CdSnBi$_2$ (Fm$\bar{3}$m) | r²SCAN | formation energy from the elements 0.20 eV/atom
BaHOI (P6$_3$mc) | r²SCAN | m$_e$* 0.37 m₀
α-AgGaO2 (R-3m), +0.8% uniaxial strain along [0001] | LAK | volume per atom 12.6 Å3/atom [lab value: unstrained AgGaO2 (Pna21): volume 13.59 Å³/atom (293 K, diffraction)]
TiMoN (I4$_1$md) | LAK | near-Fermi-level density of states (DOS, window half-width ≈ 0.2 eV) 0.678 states/eV per atom
TaCuB (Cmcm), at 8 GPa | r2SCAN+rVV10 | volume per atom 11.0 Å3/atom
Zn3STe2 (P1) | r²SCAN (remark: doubtful) | harmonic average of the effective mass of holes over crystal directions 0.453 m₀
Mn$_3$FePdNi$_3$ (P4mm) | MACE-MPA-0 (machine-learned potential) (remark: doubtful: it relaxed to a cell whose proportions differ from the given one's by over 8%) | elastic constant C$_{44}$ 109.3 GPa | ν (Hill average) 0.353 | longitudinal wave velocity of the polycrystalline aggregate 5.292 km s⁻¹ | transverse sound velocity v$_t$ of the polycrystalline aggregate 2.519 km s⁻¹ | θ$_D$ from the mean sound velocity 358.1 K
CuO2 (Cmcm) | rev-vdW-DF2 | near-Fermi-level density of states (DOS, window half-width ≈ 0.2 eV) 1.002 states/eV per atom
CoAg (R-3m), no spin | HSE06 | theoretical E$_{gap}$ 0.00 eV
Ba$_3$Mn$_2$FeO$_9$ (P3m1), +1.5% equibiaxial strain in (0001) | MACE-MPA-0 (machine-learned potential) (remark: doubtful) | volume per atom 13.3 Å3/atom
Hf$_5$AlRh$_4$ (P4/mmm), under 4.5 GPa | r²SCAN | volume per atom 16.9 Å3/atom
PdGe$_3$P$_4$ (I$\bar{4}$2m) | SevenNet-l3i5 (machine-learned potential) | formation energy from the elements -0.12 eV/atom
SrAu$_2$SnSe$_4$ (I222) | revPBE0 | theoretical E$_g$ (direct) 2.542 eV
C8H18P2O4 (C2/m) | HISS | m$_e$* 2.00 m₀
USb$_2$ (P4/nmm), uniaxially strained by +1% along [110] | HSE06 | theoretical E$_{gap}$ 0.00 eV [lab value: unstrained USb2 (P4/nmm): band gap 0 eV (a metal, no gap)]
Y$_7$Ir$_2$Te$_2$ (Imm2) | PBEsol | theoretical E$_{gap}$ 0.00 eV
InSnBi (Fddd) | SG4 | theoretical E$_{gap}$ 0.00 eV
quaternary Heusler MnFeCoGa, +1.5% equibiaxial strain in (001) | OFR2 (remark: doubtful) | magnetization M 0.76 μB/atom [lab value: unstrained MnFeCoGa (F-43m): saturation moment per atom 0.8 μB (5 K, SQUID magnetometry)]
Zr$_2$PdZn (Fm$\bar{3}$m) | PBEsol | formation energy from the elements -0.38 eV/atom
Cr$_5$Ir (P4/mmm), under 2 GPa | PBEsol | spin polarization near E$_F$ 5.75 %
CdHgZn2Te4 (Cm), -1% biaxial strain in the (001) plane | Stillinger-Weber (force field) | volume per atom 30.6 Å3/atom
BiAs7S12 (Pm) | rVV10 | m$_e$* 0.36 m₀
Ni$_2$CoAl$_3$ (P3m1) | PBEsol | elastic constant C$_{13}$ 76.59 GPa | elastic constant C$_{33}$ 319.5 GPa | elastic constant C$_{44}$ 68.77 GPa | highest spin magnetic moment among all atomic sites 1.285 μ_B | ν (Hill average) 0.298 | longitudinal wave velocity of the polycrystalline aggregate 6.408 km s⁻¹
TaMoRuCo$_4$Rh (Amm2), uniaxially strained by +1.5% along [100] | HSE06 | volume per atom 12.3 Å3/atom
Pt$_3$Ni$_5$ (I$\bar{4}$m2) | PBEsol | volume per atom 12.3 Å3/atom
COTe (R3m), uniaxially strained by +2% along [11$\bar{2}$0] | TASK | theoretical E$_g$ (direct) 4.149 eV
Al$_6$AsN$_5$ (Cm) | r²SCAN | average nearest-neighbor distance at the 4-coordinate N site 1.934 Å
Hg2SiSe4 (I-42m) | HSE06 | mass density 6.234 g/cm³ | mean NN distance 2.392 Å | a-axis length 6.133 Å | c 10.55 Å | avg. 1NN shell distance (Se site) 2.278 Å
ordered InAl$_{0.5}$Ga$_{0.5}$Se$_3$ (R3m) | r2SCAN+D3(BJ) | harmonic average of the effective mass of holes over crystal directions 0.733 m₀
Sc$_2$TiCu (P4/mmm), uniaxially strained by -1% along [001] | r²SCAN | near-Fermi-level density of states (DOS, window half-width ≈ 0.2 eV) 1.150 states/eV per atom | average Fermi velocity 2.405 10⁵ m/s | energy difference ΔE with respect to the unstrained lattice 0.358 meV per atom | σ (uniaxial, tension positive) -0.585 GPa
monoclinic Sn6SSeTe4 (Cm) | PBEsol | Hill shear modulus 6.95 GPa | modulus of elasticity (Hill average) 18.07 GPa | ν (Hill average) 0.300 | longitudinal wave velocity of the polycrystalline aggregate 2.075 km s⁻¹ | transverse sound velocity v$_t$ of the polycrystalline aggregate 1.108 km s⁻¹ | θ$_D$ from the mean sound velocity 115.3 K
In2Al4P5Sb (P3m1) | r²SCAN | m$_e$* 0.37 m₀